{"formula": "FeI2", "sg": "P-3m1", "xc": "HSEsol", "calculated smallest direct gap [eV]": 2.90}
{"formula": "Li2WO3(TeO3)", "sg": "P2_1/c", "case": "single point on the r2SCAN geometry", "xc": "CAM-B3LYP", "calculated smallest direct gap [eV]": 7.97}
{"formula": "KSb5S8", "sg": "Pc", "xc": "HSEsol", "calculated smallest direct gap [eV]": 2.16, "expt.": "optical gap 1.82 eV (crystalline)"}
{"formula": "layered LiCoO2", "sg": "R-3m", "xc": "optB86b-vdW", "calculated smallest direct gap [eV]": 1.14}
{"formula": "strontianite (SrCO3)", "sg": "Pnma", "xc": "r2SCAN+D3", "calculated smallest direct gap [eV]": 5.16}
{"formula": "Cr2(SO4)3", "sg": "R-3", "xc": "revPBE", "calculated smallest direct gap [eV]": 1.78}
{"formula": "CaC2", "sg": "I4/mmm", "xc": "HSE06+D3", "calculated smallest direct gap [eV]": 3.68}
{"formula": "Cs2CdSn3Se8", "sg": "P212121", "xc": "RPBE", "remark": "it relaxed far from the starting structure", "calculated smallest direct gap [eV]": 1.53, "expt.": "band gap 2.16 eV (orthorhombic)"}
{"formula": "corundum-type Mg4Ta2O9", "sg": "P-3c1", "xc": "AM05", "calculated smallest direct gap [eV]": 4.33}
{"formula": "ZnAl2O4 spinel", "case": "single point on the r2SCAN geometry", "xc": "DD-RSH-CAM with spin-orbit coupling", "calculated smallest direct gap [eV]": 7.92}
{"formula": "rock-salt VN", "xc": "HSE06+D3", "calculated smallest direct gap [eV]": 1.44}
{"formula": "CaF2", "sg": "Fm-3m", "xc": "r2SCAN+rVV10", "calculated smallest direct gap [eV]": 8.24, "expt.": "smallest direct gap 12.1 eV (far-UV reflectance)"}